We ran PET-MAD-S 1.6 (machine-learned potential) on PSc₃Se₇ [R3m, no. 160] (at 4 GPa) and found that its volume is 24.3 Å³ per atom.
We ran DFT (PBE) on LiPSe2 [Cc] and found that its volume is 22.0 Å³ per atom.
When O₃V₂ [Pnma, no. 62] is calculated with DFT (PBE), the volume is 9.4 Å³ per atom. As measured, O3V2 (R-3c) has a volume of 9.88 Å³/atom (diffraction).
We ran DFT (PBEsol) on Ta2CrN3 [P-62m] (at 3 GPa) and found that its volume is 10.5 Å³ per atom.
When Ge₄SiSn₃ [R3, no. 146] is calculated with DFT (PBE), the volume is 25.1 Å³ per atom.
We ran MACE-MPA-0 (machine-learned potential) on Pb3ZrTi2O9 [Pm] and found that its volume is 14.8 Å³ per atom.
When GaScO3 [I4/mcm] is calculated with MACE-MPA-0 (machine-learned potential), the volume is 12.3 Å³ per atom.
We ran PET-OMat-S (machine-learned potential) on Nb and found that its volume is 18.3 Å³ per atom. When it is measured, the volume is 17.98 Å³/atom (diffraction).
We ran PBEsol+D3(BJ) on Al₂As₃Ga [P3m1, no. 156] and found that its volume is 22.4 Å³ per atom.
We ran r2SCAN meta-GGA on Ge₂OTeTi₂ [P4mm, no. 99] and found that its volume is 16.6 Å³ per atom.
When NbW3S8 [P-6m2] (-3% biaxial strain in the (0001) plane) is calculated with GFN1-xTB (tight binding), the volume is 16.1 Å³ per atom.
When Al₂Mg [I4/mmm, no. 139] (at 4 GPa) is calculated with r2SCAN meta-GGA, the volume is 16.8 Å³ per atom.
When B₆CoFe₅ [Amm2, no. 38] is calculated with DFT (PBE), the volume is 8.0 Å³ per atom.
We ran WC on rammelsbergite (As₂Ni) (-1.6% biaxial strain in the (001) plane) and found that its volume is 16.1 Å³ per atom. Measurements on unstrained As2Ni (Pnnm) find a volume of 16.29 Å³/atom (diffraction).
We ran MACE-MPA-0 (machine-learned potential) on Hf₃NbO₈ [Pm-3m, no. 221] and found that its volume is 10.8 Å³ per atom.
When Ge₂NiPt [Pmc2₁, no. 26] (-1.2% uniaxial strain along [010]) is calculated with DFT (PBEsol), the volume is 14.6 Å³ per atom.